Computed values

According to PBEsol, orthorhombic TiSi (Cmmm) (biaxial ε_∥ = -0.8%, (010) plane) has a lowest ω_opt(Γ) (< 0 if imaginary) of 142.9 cm-1. According to PW91, tetragonal CdMn₄P₄S (I4/mmm) has a magnetic moment of 1.22 μB/atom. At the SCAN level, α-B₆O (-4.5% [0001] uniaxial strain, lateral dimensions fixed) shows a hole effective mass m_h* harmonically averaged over directions of 0.475 m₀, an E(ε) − E(0) of 24.55 meV atom⁻¹ and an applied uniaxial stress (σ > 0 for tension) of -24.21 GPa. According to PET-MAD-S 1.6 (machine-learned potential), trigonal SnP (P-3m1) has a mean atomic volume of 25.5 Å3/atom. At the PBEsol level, an ultrathin sheet of As₂Te₃ (uniaxial ε = -0.75% along the shortest lattice translation) shows a unit-cell parameter a of 3.944 Å, a lattice parameter b of 10.01 Å, a ⟨d_NN⟩ of 2.712 Å, an out-of-plane distance between the outermost atoms of 5.995 Å, a shortest center-to-vertex distance in the As coordination polyhedron of 2.636 Å and a maximum distance from As to its first-shell neighbors of 2.922 Å. At the PET-OMAD-S (machine-learned potential) level, cubic B₄N₃P (P-43m) shows a K_0 of 280 GPa. At the LDA level, monoclinic ZrSnS₄ (P2/m) (P = 1.5 GPa) shows a mean atomic volume of 20.8 Å3/atom. At the HSE06 level, orthorhombic PbTiO₂S (Pmm2) (P = 6 GPa) shows a calculated E_g (direct) of 1.021 eV. According to GLLB-SC, spinel MgGa2O4 (Fd-3m) (+4.5% biaxial strain in the (001) plane) has a calculated band gap of 5.86 eV. According to PET-OMAD-S (machine-learned potential), monoclinic ordered Sn₁.₅Ge₀.₅SiN₄ (C2) (uniaxially strained by +0.8% along [010]) has an E(ε) − E(0) of 0.323 meV atom⁻¹ and an applied uniaxial stress (σ > 0 for tension) of 1.008 GPa. At the vdW-DF-cx level, Al2PAs (R3m) shows a formation energy per atom of -0.55 eV per atom. According to MACE-MPA-0 (machine-learned potential), tetragonal CuCo₄Ni₃ (P-4m2) (remark: without LO-TO splitting) has a top zone-centre optical mode of 256 cm-1. According to PBE0@PBE, thortveitite-type In₂Ge₂O₇ has a calculated band gap of 4.23 eV. Experiment gives it a band gap of 4.43 eV. According to r2SCAN+rVV10, RuPdGeSi (P21) (remark: doubtful: it includes the strain energy of another functional's geometry) has a formation energy per atom of -0.42 eV per atom. At the MACE-MPA-0 (machine-learned potential) level, hexagonal Nb₂BAs (P6₃/mmc) shows an elastic constant C44 of 142.4 GPa, a Poisson's ratio (Hill) of 0.277, a polycrystalline longitudinal sound velocity of 6.735 km s⁻¹, a shear sound speed (polycrystalline) of 3.744 km s⁻¹ and a θ_D from elastic constants of 505.4 K. According to HSE06, CdZnSnO4 (Pmc21) has a calculated E_g (direct) of 1.989 eV. At the PBE+U level, triclinic GdReO₄Cl (P-1) shows a unit-cell parameter a of 6.386 Å, a lattice parameter b of 6.393 Å and a cell parameter along the c axis of 7.026 Å. At the PET-OMat-S (machine-learned potential) level, trigonal ordered Mg₀.₅Cd₀.₂₅Zn₀.₂₅O (P3m1) (biaxial ε_∥ = +3.6%, (11-20) plane) shows a mean atomic volume of 13.9 Å3/atom. At the PBE+D3(BJ) level, Zr2S3Te (P3m1) (-3% biaxial strain in the (0001) plane) shows a mean atomic volume of 22.3 Å3/atom. At the r2SCAN level, monoclinic CsBi (P2₁/c) (+2.25% shear, axes [001] and [010]) shows an average electron effective mass of 0.55 m₀. At the PBEsol level, cubic LaAlO3 (Pm-3m) shows a mean atomic volume of 10.7 Å3/atom. Measurements on it find a volume of 11.08 Å³/atom (diffraction). According to LAK, an ultrathin sheet of WSeS (+2.25% uniaxial strain along the shortest lattice vector, other dimensions fixed) has a hole effective mass m_h* harmonically averaged over directions of 0.564 m₀. According to PBEsol, tetragonal Ba₂HfTe₄ (I4/mmm) ((001) in-plane biaxial strain of +2.4%, no out-of-plane cell relaxation) has a ⟨d_NN⟩ of 2.991 Å, a shortest center-to-vertex distance in the Te coordination polyhedron of 2.811 Å and a maximum distance from Te to its first-shell neighbors of 2.872 Å. At the r2SCAN level, cubic perovskite YAlO₃ (P = 20 GPa) shows a mean atomic volume of 9.2 Å3/atom. Experiment gives YAlO3 (P63/mmc) at ambient pressure a volume of 12.34 Å³/atom (diffraction). At the mBJ level, ZrGeSi2O8 (Pm) shows a calculated band gap of 2.80 eV. According to PBEsol, tetragonal Hf₂ZrO₆ (I4/mmm) (P = 8 GPa) has a mean atomic volume of 10.3 Å3/atom. According to rVV10, CuGeO2 (P4/nmm) has a density of 5.027 g cm⁻³, a ⟨d_NN⟩ of 1.987 Å, a unit-cell parameter a of 3.778 Å, a cell parameter along the c axis of 7.785 Å and an average of the 4 shortest interatomic distances from the Cu site of 1.933 Å. According to MACE-MPA-0 (machine-learned potential), orthorhombic SrPbTiSnO₆ (Pmm2) (same cell size and shape as BaSrTiSnO₆) has a lowest ω_opt(Γ) (< 0 if imaginary) of -25.80 cm-1. According to MACE-MPA-0 (machine-learned potential), hexagonal In₂Si₃O₉ (P6₃/mcm) has a K_0 of 132 GPa. According to PBE, InCd3 (Pm-3m) (on the lattice of NbCd3) has a mean density of states in a window of roughly ±0.2 eV centred on E_F of 0.301 states/eV per atom, a mean Fermi velocity ⟨v_F⟩ of 15.12 10⁵ m/s, an isotropic shear modulus μ (Hill approximation) of 16.99 GPa, a VRH Young's modulus of 48.24 GPa, an elastic constant C11 of 146.1 GPa and an elastic constant C12 of 77.74 GPa. According to PBEsol, tetragonal ordered Sc₀.₄In₀.₂Al₀.₄N (I4/mmm) (+2% [001] uniaxial strain, lateral dimensions fixed) has a ⟨d_NN⟩ of 2.053 Å, a shortest center-to-vertex distance in the Al coordination polyhedron of 1.940 Å and a maximum distance from Al to its first-shell neighbors of 2.203 Å. According to PBEsol, rhombohedral LiNO₃ (R-3c) has a mean atomic volume of 9.4 Å3/atom.